Calculated properties

Task: estimate the BLYP result for the (100) facet of Al3PAs2 (I-4m2) (7.9 Å film).
Answer: calculated electronic band gap 1.36 eV

Task: estimate the r2SCAN0 result for a neutral Zn vacancy in zinc diarsenide (I4122) (24-atom cell).
Answer: calculated max. energy gap near EF 1.354 eV
In the lab, undoped ZnAs2 (monoclinic, P21/c) shows a band gap of 1.05 eV (exciton optical spectroscopy).

Q: What does GGA-PBEsol give for a slab model of the (11-20) surface of HgGeS (about 9 Å thick)?
A: The calculated min. direct gap is 0.936 eV.

Task: estimate the PET-OMat-S (machine-learned potential) result for P replacing S (site 5 of 5) in Mg2Pb5S5Se2 (Cm) (1 in 15).
Answer: substitution energy E_sub 1.75 eV

Q: What does HSE give for TaNb2Mo7W (Cm)?
A: The electronic density of states near the Fermi level (within about 0.4 eV) is 0.409 states/eV per atom.

Q: What does r2SCANh give for MgZnIn4O8 (R3m)?
A: The calculated max. energy gap near EF is 2.692 eV and the calculated energy of the lowest unoccupied state relative to the highest occupied state is 2.692 eV.

Task: estimate the GGA-PBEsol result for chalcopyrite CdSiAs2 (I-42d).
Answer: hole eff. mass (directional harmonic avg.) 0.104 m0

Task: estimate the HSE result for the (110) facet of InGeI3 (Cmcm) (12.4 Å film).
Answer: average distance from each atom to its closest neighbor 2.956 Å, slab thickness between the outermost nuclei 11.31 Å and min. internuclear distance 2.707 Å